DFT results

We ran M06 on GeBi4Te7 (No. 164) (-3% isotropic strain within the (0001) plane) and found that its calculated smallest direct gap is 1.936 eV. When unstrained GeBi4Te7 (P-3m1) is measured, the band gap is 0.22 eV (0 K, intrinsic conductivity against temperature).
When InAl2P2As (No. 119) (cell parameters taken from GaAl2P2As) is calculated with HSE06 hybrid DFT, the calculated band gap is 2.06 eV.
We ran DFT (PBEsol) on RbBr (P63/mmc) and found that its highest zone-centre vibration of the computed cell is 97.19 cm⁻¹.
We ran MACE-MPA-0 (machine-learned potential) on Li3Tl2Br5 (No. 12) (+0.5% isotropic strain within the (001) plane) and found that its volume is 29.4 Å³/atom.
We ran HSE06 hybrid DFT on Cu3AsTe2Se2 (No. 5) (uniaxially strained by +2% along [001]) and found that its volume is 24.2 Å³/atom.
When Pd2In3 (P-3m1) (+2.4% uniaxial strain along [0001], other dimensions held) is calculated with DFT-LDA, the density of states within about 0.2 eV of the Fermi level is 0.313 states/eV per atom.
When YAgTe2 (P-3m1) is calculated with PET-OMAD-S+D3(BJ) (machine-learned potential), the elastic constant C44 is 31.07 GPa, the Poisson's ratio (Hill average) is 0.311, the longitudinal speed of sound in a polycrystal is 3.664 km/s, the transverse speed of sound in a polycrystal is 1.918 km/s and the elastic Debye temperature is 215.5 K.
We ran MACE-MPA-0 (machine-learned potential) on Al4PAsSb2 (No. 121) and found that its bulk modulus is 65 GPa.